Calculated properties

GeTe (space group #194) was studied in PBEsol, where its bulk elastic modulus equals 51 GPa. As measured, GeTe (rhombohedral, R3m) has a bulk modulus of 38.7 GPa (ceramic, 300 K, derived from ultrasonic sound velocities).